First-principles data

HfS2, sheet, on the lattice of TiS2 by DFT-r2SCAN => calculated minimum direct band gap 1.807 eV
ordered Zn$_{0.5}$Cd$_{0.5}$Al$_2$Se$_4$ [#5] by DFT-r2SCAN => formation energy per atom -0.98 eV/atom
NaLaRu$_2$O$_6$ [#123] by SevenNet-l3i5 (machine-learned potential) (remark: without LO-TO splitting) => maximum zone-center phonon frequency (no LO-TO splitting) 637 cm^-1
ordered W$_{0.75}$Mo$_{0.25}$Se$_2$ [#187] by rev-vdW-DF2 => harmonic average of the effective mass of holes over crystal directions 0.952 mₑ
ScZr$_3$Si$_4$ [#44], under biaxial strain of +2% in the (001) plane by DFT-PBE => lattice parameter a 3.877 Å, b 7.651 Å, lattice parameter c 9.874 Å, mass density 4.886 g/cm³, mean nearest-neighbor separation 2.615 Å, smallest first-neighbour distance of scandium 2.732 Å
ZrHg$_3$ [#221] by DFT-PBE => DOS within ~0.2 eV of E$_F$ 0.888 states/eV per atom, average Fermi velocity 3.721 10⁵ m/s, G$_{Hill}$ 26.07 GPa, Hill Young's modulus E$_H$ 70.86 GPa, second-order elastic constant C$_{11}$ 101.0 GPa, second-order elastic constant C$_{12}$ 75.01 GPa
ScInO$_3$ [#161] by DFT-HSE06 => calculated minimum direct band gap 4.450 eV
AlNbO$_4$ [#4] by DFT-PBE => V/N 11.8 Å^3/atom
PbSi$_4$C$_5$ [#156] by PBE+D3 (remark: doubtful: the gap is so narrow that the bands may be crossed or inverted) => calculated electronic band gap 0.11 eV
V3GeSe8, sheet, +4.8% biaxial strain in its plane by revPBE => net magnetic moment μ 0.06 μB/atom
ZrSe$_3$ [#11], +2% strain along [010], no Poisson relaxation by PBE+D3(BJ) => elastic strain energy 3.048 meV per atom, uniaxial stress (tension positive) 2.361 GPa
B4 MgO by GW (G0W0 from PBE) => calculated minimum direct band gap 5.559 eV; vs expt.: MgO (rock-salt, Fm-3m): band gap 7.8 eV (approximate)
ordered CdS$_{0.25}$Se$_{0.5}$Te$_{0.25}$ [#99] by rev-vdW-DF2 => formation energy per atom -0.43 eV/atom
B1 NbC by rev-vdW-DF2 (remark: without LO-TO splitting) => maximum zone-center phonon frequency (no LO-TO splitting) 518 cm^-1; vs expt.: zone-centre TO phonon 17 THz (zone-centre optical mode, TO and LO not distinguished)
MnFe$_2$Ge [#166], under biaxial strain of -1.5% in the (0001) plane by DFT-PBE (remark: doubtful) => V/N 11.3 Å^3/atom
IrCo$_2$Si$_6$ [#71] by DFT-PBEsol => mass density 6.611 g/cm³, mean nearest-neighbor separation 2.320 Å, lattice parameter a 3.796 Å, b 5.560 Å, lattice parameter c 11.39 Å, mean bond length between the Ir site and its 8 nearest neighbours 2.447 Å
zinc-blende InN by GFN1-xTB (tight binding) => B$_0$ 78 GPa; vs expt.: InN (wurtzite, P63mc): bulk modulus 144 GPa (X-ray diffraction)
ordered Si$_{0.75}$Sn$_{0.25}$ [#225] by DFT-PBEsol => mass density 4.803 g/cm³, mean nearest-neighbor separation 2.835 Å, lattice parameter a 6.547 Å, mean bond length between the Si site and its 8 nearest neighbours 2.835 Å
ordered AlAs$_{0.5}$Sb$_{0.5}$ [#115], in the Ga$_2$AsSb lattice by PBE+D3(BJ) => wavenumber of the lowest-lying optical phonon at the Brillouin zone centre (negative if imaginary) 74.09 cm^-1
AgAl$_3$ [#12], C2/m before relaxation by MACE-MPA-0 (machine-learned potential) => V/N 16.6 Å^3/atom
ZrPtS$_4$ [#12], +1.6% strain along [001], no Poisson relaxation by PET-OMAD-S+D3(BJ) (machine-learned potential) (remark: without LO-TO splitting) => maximum zone-center phonon frequency (no LO-TO splitting) 350 cm^-1
LiGd$_2$ZnIn$_2$ [#187] by PET-OMat-S (machine-learned potential) => second-order elastic constant C$_{44}$ 26.94 GPa, ν$_H$ 0.257, isotropic aggregate V$_P$ 3.362 km/s, aggregate shear-wave velocity V$_S$ 1.922 km/s, Debye temperature derived from elastic moduli 220.7 K
YInTe$_2$Cl$_2$, isolated sheet, isotropic in-plane strain of +4.8% by DFT-HSE06 => calculated electronic band gap 2.70 eV
4H-ZnS, +1.6% biaxial strain in (0001), no Poisson relaxation by DFT-PBEsol => elastic strain energy 5.104 meV per atom, average of the two in-plane principal stresses (tension taken as positive) 2.808 GPa
Hf2RuVO8 [Cmm2] by DFT-PBEsol => net magnetic moment μ 0.07 μB/atom
V$_2$C [#227], in the Ti$_2$C lattice by PET-OMat-S (machine-learned potential) => second-order elastic constant C$_{11}$ 49.15 GPa, second-order elastic constant C$_{12}$ 53.37 GPa, second-order elastic constant C$_{44}$ 61.25 GPa
anhydrite (CaSO$_4$) [#63], [100] axis strained uniaxially by -0.8% by DFT (LDA) => harmonic average of the effective mass of holes over crystal directions 3.046 mₑ, elastic strain energy 0.410 meV per atom, uniaxial stress (tension positive) -1.326 GPa
PtZnOSe [#160] by DFT-PBEsol => mass density 9.975 g/cm³, mean nearest-neighbor separation 2.059 Å, lattice parameter a 3.086 Å, lattice parameter c 21.52 Å, mean bond length between the Zn site and its 6 nearest neighbours 2.327 Å
WMo$_5$ [#123], -2.4% strain along [001], no Poisson relaxation by DFT-PBEsol => mean nearest-neighbor separation 2.693 Å, smallest first-neighbour distance of molybdenum 2.691 Å, maximum first-shell bond length around molybdenum 2.698 Å
ordered Cd$_{0.4}$Zn$_{0.6}$S$_{0.6}$Se$_{0.4}$ [#160] by PBE+D3 (remark: doubtful: it includes the strain energy of another functional's geometry) => formation energy per atom -0.71 eV/atom
cubic Cs$_3$AlF$_6$ by DFT-PBEsol => V/N 19.6 Å^3/atom; vs expt.: volume 20.26 Å³/atom (diffraction)
GeTiO3 [Pm-3m] by DFT-PBEsol => G$_{Hill}$ 88.92 GPa, Hill Young's modulus E$_H$ 231.8 GPa, second-order elastic constant C$_{11}$ 343.6 GPa, second-order elastic constant C$_{12}$ 123.3 GPa, second-order elastic constant C$_{44}$ 77.05 GPa